{"formula": "GaSbTe", "sg": "R-3m, #166", "xc": "r2SCAN+rVV10", "volume [Å³/atom]": 32.0}
{"formula": "Rb2GeSbOS3I", "sg": "P21", "xc": "r2SCAN+rVV10", "volume [Å³/atom]": 30.1}
{"formula": "TiCuGd2O6", "sg": "P21/m, #11", "xc": "r2SCAN+U", "volume [Å³/atom]": 11.7}
{"formula": "Zr3HfO8", "sg": "I-42m, #121", "xc": "r2SCAN", "volume [Å³/atom]": 11.2}
{"formula": "MgMnVB2O6", "sg": "Pnn2, #34", "xc": "r2SCAN", "volume [Å³/atom]": 9.8}
{"formula": "Y4Ni3ZrO14", "sg": "Pmna", "xc": "r2SCAN+U", "volume [Å³/atom]": 11.3}
{"formula": "cubic indium mononitride", "xc": "r2SCAN", "volume [Å³/atom]": 15.6, "observed": "InN (P63mc): volume = 15.39 Å³/atom (diffraction)"}
{"formula": "Al5CuWTa", "sg": "Pmm2, #25", "xc": "r2SCAN", "volume [Å³/atom]": 14.9}
{"formula": "Be4SeO7", "sg": "P63mc, #186", "xc": "r2SCAN", "volume [Å³/atom]": 8.4}
{"formula": "Bi2PTe3Br3", "sg": "P31m, #157", "xc": "rev-vdW-DF2", "volume [Å³/atom]": 32.8}
{"formula": "monoclinic neodymium dititanate", "sg": "P21, #4", "xc": "r2SCAN", "volume [Å³/atom]": 12.4, "observed": "volume = 12.25 Å³/atom (diffraction)"}
{"formula": "Ti7Na6O14", "sg": "R-3, #148", "xc": "r2SCAN", "volume [Å³/atom]": 10.9}
{"formula": "Ra2LuTaO6", "sg": "Fm-3m", "xc": "PBE0", "volume [Å³/atom]": 15.2}
{"formula": "SnLi3Ge2", "sg": "Cmmm, #65", "xc": "rev-vdW-DF2", "volume [Å³/atom]": 17.4}
{"formula": "Al7ZnSc3Ge", "sg": "P-1, #2", "xc": "r2SCAN", "volume [Å³/atom]": 16.9}
{"formula": "wurtzite InSb", "sg": "P63mc", "xc": "r2SCAN+rVV10", "volume [Å³/atom]": 34.8, "observed": "InSb (F-43m): volume = 33.85 Å³/atom (diffraction)"}